Formula & Symmetry & System & Method & Calculated E$_{gap}$ [eV] & lab value \\
\hline
NiO & F-43m & - & HSE06 & 0.00 & NiO (phase not stated): band gap = 3.7 eV (from high-temperature measurements, conductivity and photoconductivity) \\
YSc3O6 & R3 & +4.5% biaxial strain in the (11-20) plane & AM05 & 3.92 & - \\
Mo3ReS8 & - & sheet, +1% biaxial strain in its plane & GFN1-xTB (tight binding) & 0.00 & - \\
Ge$_2$SnSiO$_8$ & Immm, orthorhombic & -0.8% (010) biaxial strain & PBE0@PBE & 4.75 & - \\
W$_4$BS & I-4m2, tetragonal & - & PBEsol & 0.00 & - \\
Ga$_2$AlP$_3$ & I-4m2, tetragonal & - & GW (G0W0@PBE) & 2.19 & - \\
Mo2Re2ZnAl & Cm & - & PBEsol & 0.00 & - \\
LuAgZnP$_2$ & P3m1, trigonal & uniaxial strain ∥ [0001]: +2% & AM05 & 0.35 & - \\
Ti$_4$Cr$_4$CN$_7$ & Amm2, orthorhombic & - & PBEsol & 0.00 & - \\
RbNaO$_8$I$_2$ & R-3m, rhombohedral & - & revPBE+D3(BJ) & 1.80 & - \\
Li$_2$HfN$_2$ & P-3m1, trigonal & - & PBEsol & 1.85 & - \\
BaLa2Cu2O6 & I4/mmm & on the lattice of SrLa2Cu2O6 & PBEsol & 0.00 & - \\
ordered Ta$_{1.5}$Nb$_{0.5}$O$_5$ & Pmm2, orthorhombic & +0.5% (001) biaxial strain & PBE & 1.76 & - \\
ZrTiN2 & C2/m & -4.5% uniaxial strain along [001], other dimensions held & PBEsol & 0.00 & - \\
Ag$_3$AsSe$_3$ & R3c, rhombohedral & - & HSE06@PBE & 1.43 & - \\
Y$_2$ScAlN$_4$ & R-3m, rhombohedral & - & PBEsol & 0.18 & - \\
pre-perovskite PbTiO3 & I4/m & +1% uniaxial strain along [110] & optB88-vdW & 2.40 & - \\
sodium azide & C2/m, monoclinic & - & GW (G0W0@PBE) & 7.56 & - \\
SnSi7 & R3m & -2% biaxial strain in the (0001) plane & PBE & 0.00 & - \\
TiW & Cmmm, orthorhombic & -1% (001) biaxial strain & revPBE & 0.00 & - \\
Ge$_3$Hf$_3$N$_8$ & R-3m, rhombohedral & - & LAK & 0.26 & - \\
TiSnS$_4$ & P-6m2, hexagonal & in the WSnS$_4$ lattice & HSE03 & 0.25 & - \\
YInN$_2$ & R-3m, rhombohedral & - & r2SCAN & 1.94 & - \\
ordered Cd$_{0.5}$Zn$_{0.5}$Se & P-4m2, tetragonal & - & HSE06 & 2.04 & Cd0.5Zn0.5Se (alloy, F-43m): band gap = 2.1 eV (experimental value quoted from Adachi's 2009 compilation) \\